Calculated properties

Measurements on Ni3Sb (δ, Pmmn) find a formation enthalpy of -75.3 kJ/mol. OFR2 predicts that Ni3Sb (I4/mmm) has a formation energy of -0.1 eV per atom. DFT-r2SCAN predicts that BeHgZnCdS4 (Cm) has a volume of 21 Å³ per atom. MS-PBEl predicts that stannite CuInMn2Se4 has a largest spin moment on one atom of 4.344 μB. DFT (LDA) predicts that Ga2AlBN4 (Pm) has an electron effective mass of 0.34 electron masses. DFT-PBEsol predicts that La2NiPtO6 (P21/c) (spins ferromagnetic) has a largest spin moment on one atom of 1.406 μB. DFT-HSE06 predicts that AuGaSrZn2 (I4mm) has a volume of 21 Å³ per atom. GAM predicts that Ti2AlSi2 (Immm) has a computed band gap of 0.0 eV. rMGGAC predicts that SiW (P2_13) (+1.5% [111] uniaxial strain) has a density of states within about 0.2 eV of the Fermi level of 0.535 states/eV per atom. PET-OMat-S (machine-learned potential) gives Hg3Mg4S6Se (R3m) a volume of 25 Å³ per atom. r²SCAN+D3(BJ)-ATM gives NbP2 (C2/m) ((001) in-plane biaxial strain of +1%) a computed band gap of 0.0 eV. DFT-HSE06 gives Cu2AuTe6 (P-31m) a lowest optical phonon at the zone centre (negative if imaginary) of -48.78 cm⁻¹. DFT-r2SCAN predicts that TaNbCN (C2) has a density of states within about 0.4 eV of the Fermi level of 0.290 states/eV per atom and an energy relative to the C2/m order of 0.376 meV/atom. SCAN predicts that Mn2P2O7 (P21/c) has an electron effective mass of 0.44 electron masses. DFT-r2SCAN predicts that Li4O5U (I4/m) (+2.25% biaxial (001) strain at constant perpendicular cell length) has a lowest optical phonon at the zone centre (negative if imaginary) of 118.8 cm⁻¹, a mean electronic relative permittivity of 3.886, a long-wavelength refractive index (mean over directions) of 1.971 and a birefringence (extraordinary less ordinary index) of 0.063. DFT-PBEsol predicts that BRu6ScTi (I-4m2) has a volume of 14 Å³ per atom. vdW-DF2 predicts that MoTiSSe3 (Pm) (on the lattice of HfTiSSe3) has a density of states within about 0.2 eV of the Fermi level of 0.707 states/eV per atom, a spin polarisation near the Fermi level of 27.22 % and a largest spin moment on one atom of 1.187 μB. DFT (LDA) predicts that Ag3F7Sn (R3m) (remark: doubtful) has a hole mass (harmonic mean over directions) of 5.439 m_e. PET-MAD-S 1.6 (machine-learned potential) predicts that Cd2S3SeSn2 (I4/mmm) has a volume of 23 Å³ per atom. DFT-PBEsol gives CoNi4Pt5 (P4/mmm) (under +5.4% shear between [110] and [001]) a density of states within about 0.2 eV of the Fermi level of 1.462 states/eV per atom, a spin polarisation near the Fermi level of -40.92 %, a largest spin moment on one atom of 1.862 μB, an energy relative to the unstrained cell of 16.28 meV/atom and a shear stress of 7.415 GPa. DFT-PBEsol gives NiRu5W2 (Amm2) ((001) in-plane biaxial strain of -1%) a volume of 13 Å³ per atom. Experiment gives unstrained BeO (wurtzite, P63mc) a band gap of 10.6 eV. DD-RSH-CAM predicts that β-BeO ((100) in-plane biaxial strain of +2%) has a computed band gap of 11.1 eV. DFT-r2SCAN gives arsenopyrite-type RhSb2 (-1.2% [100] uniaxial strain) an energy relative to the unstrained cell of 1.688 meV/atom and a uniaxial stress, positive in tension of -1.978 GPa. SevenNet-0 (machine-learned potential) predicts that BiGaIn4P4 (R3m) (remark: without LO-TO splitting) has a highest zone-center phonon of 327 cm⁻¹. In experiments on BaO5Ti2 (C2/m) at ambient pressure, the volume is 12.68 Å³/atom (diffraction). DFT-PBEsol gives BaO5Ti2 (C2/m) (external pressure of 12 GPa) a volume of 12 Å³ per atom.